Calculated properties

crystal & symmetry & case & theory & remark & result & experimental value \\
\hline
Zr4Si2CN & P-3m1 & -2.25% biaxial strain in the (0001) plane & r²SCAN & - & lattice strain Δd/d$_0$ of the (0001) planes 1.927 % & - \\
rhombohedral ferric oxide & R-3c & - & PBEsol+SOC & - & DOS within ~0.4 eV of E$_F$ 0.823 states/eV per atom; maximum spin magnetic moment on a single atom 0.945 μB; maximum on-site orbital magnetic moment (absolute value) 0.044 μB & ordered moment = 5 μB (α, corundum, for Fe, approximate, neutron diffraction) \\
SnPt3S6Se2 & P3m1 & - & DSH & - & calculated E$_g$^dir 1.404 eV & - \\
SrMg2Ag3 & P6/mmm & - & optB88-vdW & - & DOS within ~0.2 eV of E$_F$ 0.384 states/eV per atom & - \\
Ti3Cu2 & I4/mmm & at 4 GPa & PBEsol & - & V/N 14.0 Å³/atom & - \\
Au2Sn & P4/nmm & - & LDA & - & V/N 19.6 Å³/atom & - \\
rhombohedral CuGePSe & R3m & - & r²SCAN & doubtful; metallic, and in good metals electrons carry most of the heat; the lattice part leaves out scattering by electrons, so may be too high & κ$_L$,c(300 K) 12.90 W/m·K & - \\
NaSrP & F-43m & - & PBEsol & - & Voigt–Reuss–Hill shear modulus 19.35 GPa; Young's modulus (Voigt–Reuss–Hill average) 49.00 GPa; C$_{11}$ 68.91 GPa; C$_{12}$ 17.92 GPa; C$_{44}$ 16.07 GPa & - \\
rhombohedral Hf$_3$TaN$_3$ & R3m & using the Hf$_3$ZrN$_3$ cell parameters & HSE06 & - & calculated band gap 0.00 eV & - \\
rhombohedral BaSrLaRuO$_6$ & R3 & [11-20] axis strained uniaxially by -1.5% & PBEsol & not the ground state & lowest zone-centre optic mode frequency (negative when imaginary) 67.22 cm^-1 & - \\
rock-salt titanium carbide & - & - & MS-PBEl & - & V/N 10.2 Å³/atom & volume = 10.13 Å³/atom (diffraction) \\
trigonal CdZn$_5$S$_4$Se$_2$ & P3m1 & - & r²SCAN & - & ε$_s$ 9.2 & - \\
BiS2 & P-1 & - & rVV10 & - & enthalpy of formation -0.39 eV atom⁻¹ & - \\
fluorite cadmium fluoride & Fm-3m & [111] axis strained uniaxially by -1.5% & evGW@r2SCAN & - & calculated band gap 6.93 eV & unstrained CdF2 (cubic fluorite, Fm-3m): band gap = 8.0 eV \\
hexagonal NbW$_4$RuC$_6$ & P-6m2 & - & PBEsol & - & C$_{33}$ 907.8 GPa; C$_{44}$ 224.1 GPa; isotropic Poisson ratio (VRH) 0.240; longitudinal acoustic velocity (polycrystalline average) 7.191 km/s; isotropic aggregate V$_S$ 4.204 km/s; Debye temperature Θ$_D$ from the average sound velocity 637.2 K & - \\
antifluorite dimagnesium carbide & - & (110) in-plane biaxial strain of +2.25% & PBEsol & - & calculated band gap 0.58 eV & - \\